Simulation summary

TaNbCuAl3 (R3m), +1% axial strain in the [1-100] direction
functional: r²SCAN
lowest zone-centre optic mode frequency (negative when imaginary): 123.5 cm-1

orthorhombic BaSi2 (Pnma), +1.5% axial strain in the [001] direction
functional: r²SCAN
remark: doubtful
static dielectric constant ε0: 17.5

Pt (R-3m)
functional: HSE06
electronic density of states near the Fermi level (within about 0.2 eV): 1.108 states/eV per atom
⟨vF⟩: 5.853 10⁵ m/s

La2Pb2S3OCl2 (Pm)
functional: r²SCAN
cell volume per atom: 30.6 Å^3/atom

RbTl2NbSe4 (I-42m)
functional: AM05
calculated smallest direct gap: 1.987 eV

CsKRb2Na4Te4 (I4mm)
functional: MACE-MPA-0 (machine-learned potential)
modulus of rigidity (Hill average): 8.48 GPa
E_Hill: 21.75 GPa
elastic stiffness constant C11: 28.24 GPa
elastic stiffness constant C12: 8.07 GPa
elastic stiffness constant C13: 13.04 GPa
elastic stiffness constant C33: 25.33 GPa

In2Ga2AsSbP2 (Pm)
functional: PBEsol
cell volume per atom: 25.3 Å^3/atom

Ti6Si2C (P-62m)
functional: MACE-MPA-0 (machine-learned potential)
lowest zone-centre optic mode frequency (negative when imaginary): 120.6 cm-1

AgAlS2 (P3m1)
functional: DD-r2SCANH
calculated VBM–CBM gap: 3.23 eV
observed: AgAlS2 (chalcopyrite, I-42d): band gap = 3.13 eV

Cd4SnS5 (I4/mmm)
functional: PET-MAD-S 1.6 (machine-learned potential)
formation enthalpy: -0.68 eV per atom

Cs2TeF4Cl2 (I4/mmm)
functional: PBEsol
formation enthalpy: -2.13 eV per atom

GdScO2 (R-3m), under an applied pressure of 12 GPa
functional: HSE06
remark: without LO-TO splitting
highest phonon wavenumber at q = 0 (without LO–TO splitting): 702 cm-1

Pt3Rh (P-6m2)
functional: PBEsol
formation enthalpy: 0.03 eV per atom

InGa3P3As (R3m)
functional: PET-OMat-S (machine-learned potential)
cell volume per atom: 22.9 Å^3/atom

V2PtSi2 (Immm)
functional: PET-OMat-S (machine-learned potential)
modulus of rigidity (Hill average): 73.73 GPa
E_Hill: 194.7 GPa
Poisson's ratio (Voigt–Reuss–Hill average): 0.320
isotropic aggregate VP: 5.759 km s⁻¹
aggregate shear-wave velocity VS: 2.963 km s⁻¹
Debye characteristic temperature from elastic data: 410.2 K

InSb
functional: r²SCAN
cell volume per atom: 35.2 Å^3/atom
observed: volume = 33.98 Å³/atom (diffraction)

w-BN (P63mc), +1% (11-20) biaxial strain
functional: revM11
calculated VBM–CBM gap: 11.92 eV
observed: unstrained BN (hexagonal, P63/mmc): band gap = 5.96 eV

ZnSi3 (P-6m2)
functional: r²SCAN
cell volume per atom: 14.4 Å^3/atom

Ti3Nb2Au (P4/mmm)
functional: PBEsol
intraband plasma frequency ωp (isotropic average): 4.922 eV
ħω_p,ab: 5.521 eV
Drude plasma energy ħω_p along the c axis: 3.422 eV
direction-averaged ρλ: 6.948 10⁻¹⁶ Ω m²
bulk resistivity × MFP, basal plane: 5.540 10⁻¹⁶ Ω m²
ρλ along the c-axis: 14.12 10⁻¹⁶ Ω m²

VGeP (I4mm)
functional: PBEsol
remark: without LO-TO splitting
highest phonon wavenumber at q = 0 (without LO–TO splitting): 325 cm-1

In2SeI4 (I4/mmm)
functional: PBEsol
CBM effective mass: 0.37 m0

Al3PAsSb (C2221)
functional: PBEsol
lowest zone-centre optic mode frequency (negative when imaginary): 71.50 cm-1

MnCo4Cd2In (Pmmm)
functional: r²SCAN
remark: doubtful
lowest zone-centre optic mode frequency (negative when imaginary): -192.5 cm-1

PtIn2 (Fm-3m), +1.2% biaxial strain in the (111) plane
functional: PET-OMAD-S (machine-learned potential)
remark: without LO-TO splitting
highest phonon wavenumber at q = 0 (without LO–TO splitting): 138 cm-1

B2NP (P-4m2), under uniaxial strain of +2% in the [001] direction, other dimensions fixed
functional: PBEsol
calculated VBM–CBM gap: 0.37 eV

1T-PdTe2, -1.5% axial strain in the [0001] direction
functional: PET-OMat-S (machine-learned potential)
remark: without LO-TO splitting
highest phonon wavenumber at q = 0 (without LO–TO splitting): 179 cm-1

Co4ZrTaSi4 (Cmmm), -0.8% (001) biaxial strain
functional: r²SCAN
electronic density of states near the Fermi level (within about 0.2 eV): 0.402 states/eV per atom
energy relative to the unstrained structure: 2.492 meV per atom
mean in-plane normal stress in the tension-positive convention: -3.899 GPa

In2Al3As4Sb (Cm)
functional: PBEsol
lowest zone-centre optic mode frequency (negative when imaginary): 48.12 cm-1

α-CuInSe2
functional: PBEsol
cell volume per atom: 24.1 Å^3/atom
observed: volume = 24.26 Å³/atom (diffraction)

BiMoN3 (Cmcm), lattice fixed to that of YMoN3
functional: SevenNet-l3i5 (machine-learned potential)
remark: without LO-TO splitting
highest phonon wavenumber at q = 0 (without LO–TO splitting): 756 cm-1

Ga2B5As2Sb5 (R3m)
functional: MACE-MPA-0 (machine-learned potential)
remark: doubtful: it relaxed to a cell whose proportions differ from the given one's by over 8%
elastic stiffness constant C44: 24.77 GPa
Poisson's ratio (Voigt–Reuss–Hill average): 0.349
Vickers hardness predicted by an empirical model: 3.840 GPa
isotropic aggregate VP: 4.360 km s⁻¹
aggregate shear-wave velocity VS: 2.098 km s⁻¹
Debye characteristic temperature from elastic data: 260.7 K

rhombohedral BaTiO3, (11-20) plane strained biaxially by +1.6%, remaining dimensions unchanged
functional: HSE06
calculated VBM–CBM gap: 4.14 eV
observed: BaTiO3 (P4mm): band gap = 3.2 eV (undoped)